DFT results

- Sr2NiMoO6 (space group I4/m, no. 87): DFT-r2SCAN mean atomic volume 12.1 Å³ per atom; vs experiment: volume = 12.16 Å³/atom (diffraction)
- Hf5Sn3O (space group P63/mcm, no. 193): DFT-r2SCAN mean atomic volume 19.0 Å³ per atom
- NaErTi2O6 (space group Pmc21, no. 26): r²SCAN+rVV10 mean atomic volume 10.8 Å³ per atom
- Ruddlesden–Popper Ba3Sn2O7: r²SCANh mean atomic volume 15.3 Å³ per atom
- ScFe6Ge6 (space group P6/mmm): DFT-r2SCAN mean atomic volume 13.8 Å³ per atom; vs experiment: volume = 13.66 Å³/atom (diffraction)
- CdGaSbS (space group R3m): r²SCANh mean atomic volume 27.0 Å³ per atom
- Ga2TeSe2 (space group Cc): rev-vdW-DF2 mean atomic volume 27.1 Å³ per atom; vs experiment: Ga2TeSe2 (I41md): volume = 28.26 Å³/atom (diffraction)
- LiCa3Zr3TaO12 (space group P21, no. 4): DFT-r2SCAN mean atomic volume 12.5 Å³ per atom
- NaTlNiF6 (space group P-31c, no. 163): DFT-HSE06 mean atomic volume 14.3 Å³ per atom
- CaTaN2 (space group R-3m, no. 166): DFT-PBEsol mean atomic volume 11.8 Å³ per atom
- Ti3Mn2Rh (space group P4/mmm): DFT-r2SCAN mean atomic volume 13.7 Å³ per atom
- SiNCl (space group Pca21, no. 29): DFT-HSE06 mean atomic volume 19.4 Å³ per atom
- Sr2Ir2Ge (space group C2/c, no. 15): DFT-r2SCAN mean atomic volume 22.9 Å³ per atom
- BaMnTeO6 (space group P312, no. 149): DFT-r2SCAN mean atomic volume 14.6 Å³ per atom
- Mg2RhAg (space group P4/mmm, no. 123): DFT-r2SCAN mean atomic volume 16.3 Å³ per atom
- Ca4MgSn3 (space group I4/mcm, no. 140): DFT-r2SCAN mean atomic volume 28.6 Å³ per atom